Computed values

formula & symmetry & case & observed & theory & remark & result \\
\hline
Nb$_2$W$_3$C$_2$N$_3$ & P$\bar{6}$m2, No. 187 & +1% biaxial strain in the (0001) plane & - & DFT (PBE) & - & density of states within about 0.2 eV of the Fermi level 0.269 states/eV per atom; energy relative to the unstrained cell 4.971 meV/atom; mean in-plane stress, positive in tension 7.427 GPa \\
HfNi$_3$ & P6$_3$/mmc, No. 194 & - & - & PET-OMat-S (machine-learned potential) & - & energy of formation -0.53 eV per atom \\
ordered HfS$_{0.5}$Se$_{1.5}$ & P3m1, No. 156 & +2.4% uniaxial strain along [11-20] & unstrained HfS0.5Se1.5 (alloy, P-3m1): band gap = 1.35 eV (300 K, optical absorption edge) & GLLB-SC & - & computed smallest direct gap 1.814 eV \\
NbOsO$_4$ & Cmmm, No. 65 & -1% uniaxial strain along [100] & - & r2SCAN meta-GGA & - & volume 11.2 Å³ per atom \\
tetragonal BaFe$_2$As$_2$ & - & -1% biaxial strain in the (001) plane & - & DFT (PBE) & doubtful & density of states within about 0.2 eV of the Fermi level 0.696 states/eV per atom; energy relative to the unstrained cell 1.599 meV/atom; mean in-plane stress, positive in tension -1.209 GPa \\
MgZrTiO$_5$ & Amm2, No. 38 & +1.5% shear strain between [100] and [010] & - & HSE06 hybrid DFT & - & computed smallest direct gap 4.871 eV \\
BPO4 & I222 & +3% uniaxial strain along [100], other dimensions held & - & PBE+D3(BJ) & - & computed smallest direct gap 5.882 eV \\
GeSi$_2$ & Cm, No. 8 & -0.75% biaxial strain in the (001) plane & - & Tersoff (force field) & - & volume 20.7 Å³ per atom \\
AlB3N4 & P-6m2 & - & - & PBE+D3(BJ) & - & computed smallest direct gap 2.514 eV \\
ordered PtGe$_{0.25}$Si$_{0.75}$ & R3m, No. 160 & - & - & DFT (PBEsol) & - & density of states within about 0.2 eV of the Fermi level 0.214 states/eV per atom \\
Si$_4$CSn$_3$ & Pm, No. 6 & at 0.5 GPa & - & r²SCAN+rVV10 & - & volume 21.7 Å³ per atom \\
InTaO4 & Cmmm & - & - & HSE06 hybrid DFT & - & computed band gap 3.99 eV \\
HfC & Fm$\bar{3}$m, No. 225 & on the lattice of TiC & unstrained HfC (B1 NaCl, Fm-3m): shear modulus = 193 GPa; unstrained HfC (rock salt, Fm-3m): Young's modulus = 424 GPa & DFT (PBE) & - & density of states within about 0.2 eV of the Fermi level 0.126 states/eV per atom; shear modulus (Hill average) 282.0 GPa; Young's modulus (Hill average) 715.6 GPa; elastic constant C11 1116 GPa; elastic constant C12 215.8 GPa; elastic constant C44 204.4 GPa \\
Pb$_2$MgS$_2$Se & P$\bar{3}$m1, No. 164 & +1% biaxial strain in the (0001) plane & - & DFT (PBEsol) & - & volume 24.0 Å³ per atom \\
ordered WSe$_{1.25}$Te$_{0.75}$ & P3m1, No. 156 & - & - & PBE+D3(BJ) & - & energy of formation -0.35 eV per atom \\
La$_2$Co$_2$O$_3$Se$_2$ & I4/mmm, No. 139 & no spin & - & r2SCAN meta-GGA & doubtful: it includes the strain energy of another functional's geometry & energy relative to the ferromagnetic start 629.3 meV per Co atom \\